Ta9Mo (C2/m) by r2SCAN meta-GGA → V/N 17.8 Å³/atom
orthorhombic Y2Se2Te (Immm) by PET-OMat-S (machine-learned potential) → V/N 32.4 Å³/atom
orthorhombic Ag2SiSTe2 (Cmc21) by DFT (PBEsol) → V/N 25.9 Å³/atom
tetragonal SrNi2Ge2 (I4/mmm) by DFT (PBEsol) → V/N 17.3 Å³/atom
tetragonal Ag2Co6CuIrAl6 (I4mm) by SevenNet-l3i5 (machine-learned potential) (remark: doubtful: it relaxed to a cell whose proportions differ from the given one's by over 8%) → V/N 13.6 Å³/atom
hexagonal magnesium sulphide (P63mc) by PET-OMat-S (machine-learned potential) → V/N 23.1 Å³/atom [lab value: MgS (Fm-3m): volume 17.61 Å³/atom (diffraction)]
tetragonal Zn5S2Te3 (I-4m2) by r2SCAN meta-GGA → V/N 24.7 Å³/atom
Ba4Si2SeS7 (P1) by r2SCAN meta-GGA → V/N 27.7 Å³/atom
tetragonal TaNi4P2 (P42/mnm) by MACE-MPA-0 (machine-learned potential) → V/N 11.9 Å³/atom
tetragonal HgMoNiIr (I4/mmm) by PET-OMat-S (machine-learned potential) → V/N 15.5 Å³/atom
orthorhombic V6NiPt3 (Amm2) by DFT (PBEsol) → V/N 13.3 Å³/atom
tetragonal MgZr2In (I4/mmm) by DFT (PBEsol) → V/N 21.1 Å³/atom